{"formula": "CdZn3Se4", "sg": "P-4m2", "case": "+0.75% biaxial strain in the (110) plane", "xc": "PBEsol+U", "volume per atom [Å^3/atom]": 23.6}
{"formula": "LaNiAs", "sg": "P63/mmc", "xc": "SevenNet-0 (machine-learned potential)", "formation energy per atom [eV per atom]": -1.08}
{"formula": "HfTiS2Se2", "sg": "C2/m", "xc": "HSE06", "theoretical direct band gap [eV]": 0.622}
{"formula": "tetragonal CaWO4", "lab value": "formation enthalpy = -1645.2 kJ/mol (single crystal, 298 K)", "xc": "LAK", "remark": "doubtful: it includes the strain energy of another functional's geometry", "formation energy per atom [eV per atom]": -2.97}
{"formula": "w-BN", "sg": "P63mc", "case": "-4.5% uniaxial strain along [11-20]", "lab value": "unstrained BN (F-43m): volume = 5.91 Å³/atom (diffraction)", "xc": "r²SCAN", "volume per atom [Å^3/atom]": 5.7}
{"formula": "Mg2Cd2SeTe3", "sg": "Fmm2", "xc": "PBEsol", "bulk modulus [GPa]": 41}
{"formula": "MoSe2", "sg": "R-3m", "lab value": "MoSe2 (bilayer, P63/mmc): highest zone-centre phonon = 354 cm⁻¹ (few layers, 2 layers, 4 K, near-resonant Raman)", "xc": "BEEF-vdW", "remark": "without LO-TO splitting", "highest-frequency Γ mode without LO–TO splitting [1/cm]": 286}
{"formula": "SrCaPt3Zn", "sg": "R3m", "case": "+1.5% uniaxial strain along [1-100]", "xc": "MACE-MPA-0 (machine-learned potential)", "remark": "without LO-TO splitting", "highest-frequency Γ mode without LO–TO splitting [1/cm]": 200}
{"formula": "Ga3AlN2P2", "sg": "P3m1", "case": "+1.5% uniaxial strain along [11-20], other dimensions held", "xc": "LDA", "D(E) averaged from about 0.2 eV below to about 0.2 eV above E_F [states/eV per atom]": 0.088}
{"formula": "Ga4N3P", "sg": "Cm", "xc": "PET-MAD-S 1.6 (machine-learned potential)", "formation energy per atom [eV per atom]": -0.41}
{"formula": "Sc2SiGeSe6", "sg": "R3", "case": "-4.5% biaxial strain in the (0001) plane", "xc": "HSE06+D3(BJ)", "frequency of the lowest Γ-point optical mode (negative values denote imaginary frequencies) [1/cm]": 95.05}
{"formula": "GeSi4C5", "sg": "I-4", "xc": "PET-OMAD-S (machine-learned potential)", "remark": "without LO-TO splitting", "highest-frequency Γ mode without LO–TO splitting [1/cm]": 837}
{"formula": "face-centered cubic Pd", "case": "+1.5% biaxial strain in the (111) plane, other dimensions held", "xc": "rMS-RPBEl", "ab-plane ρ × λ [10⁻¹⁶ Ω m²]": 4.640, "ρλ along the c-axis [10⁻¹⁶ Ω m²]": 4.081, "strain-induced change in total energy [meV per atom]": 8.326, "average of the two in-plane principal stresses (tension taken as positive) [GPa]": 5.660}
{"formula": "Ag2HgSnSe4", "sg": "I-42m", "xc": "LDA", "polycrystalline shear modulus in the Voigt-Reuss-Hill approximation [GPa]": 14.61, "Young's modulus (Voigt–Reuss–Hill average) [GPa]": 40.51, "elastic constant C11 [GPa]": 69.59, "elastic constant C12 [GPa]": 53.54, "elastic constant C13 [GPa]": 53.93, "elastic constant C33 [GPa]": 71.22}
{"formula": "B3N2P", "sg": "I-4m2", "case": "-2.4% uniaxial strain along [110]", "xc": "PBEsol", "volume per atom [Å^3/atom]": 7.5}
{"formula": "cubic perovskite RbMgCl3", "case": "-0.5% biaxial strain in the (110) plane", "xc": "DD-r2SCANH", "theoretical band gap [eV]": 7.92}
{"formula": "NiAlP", "sg": "F-43m", "xc": "SOGGA11", "formation energy per atom [eV per atom]": -0.59}
{"formula": "TiMnRhGe", "sg": "F-43m", "xc": "LDA", "polycrystalline shear modulus in the Voigt-Reuss-Hill approximation [GPa]": 108.5, "Young's modulus (Voigt–Reuss–Hill average) [GPa]": 283.8, "elastic constant C11 [GPa]": 399.9, "elastic constant C12 [GPa]": 167.9, "elastic constant C44 [GPa]": 103.8, "ν_VRH": 0.307}
{"formula": "LiHfIrSn", "sg": "F-43m", "xc": "mBEEF", "volume per atom [Å^3/atom]": 16.1}
{"formula": "AlB2-type ZrB2", "sg": "P6/mmm", "case": "-1% biaxial strain in the (10-10) plane", "lab value": "unstrained ZrB2 (P6/mmm): a = 3.169, c = 3.53 Å; unstrained ZrB2 (hexagonal, P6/mmm): density = 6.09 g/cm³ (from X-rays)", "xc": "r²SCAN", "c lattice constant [Å]": 3.517, "density [g/cm³]": 6.178, "mean NN distance [Å]": 2.052, "d_min(Zr–first shell) [Å]": 2.529, "longest Zr bond length in the first coordination shell [Å]": 2.540, "ε_⊥ (normal to the (10-10) plane) [%]": 0.304}
{"formula": "W2Mo2SSe7", "sg": "P3m1", "xc": "HISS", "theoretical direct band gap [eV]": 1.021}
{"formula": "Y4GaPS2", "sg": "P2/m", "xc": "HSE06", "volume per atom [Å^3/atom]": 22.7}
{"formula": "NbCu2", "sg": "P6/mmm", "case": "on the lattice of NbAu2", "xc": "r²SCAN", "ab-plane ρ × λ [10⁻¹⁶ Ω m²]": 43.36, "ρλ along the c-axis [10⁻¹⁶ Ω m²]": 10.71}
{"formula": "Ta2TiGeSi5", "sg": "C2", "xc": "r²SCAN", "electron-phonon resistivity at 300 K [μΩ·cm]": 15.8}
{"formula": "HfGe4SiN8", "sg": "R3m", "xc": "PBEsol", "frequency of the lowest Γ-point optical mode (negative values denote imaginary frequencies) [1/cm]": 82.51, "mean electronic dielectric constant ε_∞": 7.543, "lattice thermal conductivity at 300 K, averaged over x, y and z [W/(m K)]": 7.540, "phonon thermal conductivity κ_ph in the plane normal to c at 300 K [W/(m K)]": 6.703, "lattice thermal conductivity parallel to c (300 K) [W/(m K)]": 9.213, "average κ_L at 300 K (isotopically pure) [W/(m K)]": 7.662}
{"formula": "InGa4AlAs6", "sg": "P3m1", "xc": "PBEsol", "polycrystalline shear modulus in the Voigt-Reuss-Hill approximation [GPa]": 37.61, "Young's modulus (Voigt–Reuss–Hill average) [GPa]": 94.95, "elastic constant C11 [GPa]": 121.5, "elastic constant C12 [GPa]": 44.42, "elastic constant C13 [GPa]": 30.41}
{"formula": "Li3NbSe2Te2", "sg": "Cmm2", "xc": "PBEsol", "electron effective mass m* [m_e]": 1.33}
{"formula": "Mo4W3Al", "sg": "Pmmm", "case": "on the lattice of Ta4W3Al", "xc": "r²SCAN", "D(E) averaged from about 0.2 eV below to about 0.2 eV above E_F [states/eV per atom]": 0.796}
{"formula": "half-Heusler NbIrGe", "sg": "F-43m", "case": "+3% uniaxial strain along [111]", "xc": "rSCAN", "theoretical band gap [eV]": 0.73}
{"formula": "GdPd2In", "sg": "Fm-3m", "case": "-1% biaxial strain in the (001) plane", "xc": "HSE06", "magnetic moment per atom [μB per atom]": 1.82}
{"formula": "Y4HfZrN6", "sg": "C2/m", "case": "-1.2% biaxial strain in the (001) plane", "xc": "PBEsol", "D(E) averaged from about 0.4 eV below to about 0.4 eV above E_F [states/eV per atom]": 0.185, "strain-induced change in total energy [meV per atom]": 5.333, "average of the two in-plane principal stresses (tension taken as positive) [GPa]": -5.464}
{"formula": "Mg3BN3", "sg": "P4/mmm", "case": "+3% biaxial strain in the (001) plane, other dimensions held", "xc": "revPBE0", "theoretical direct band gap [eV]": 2.072}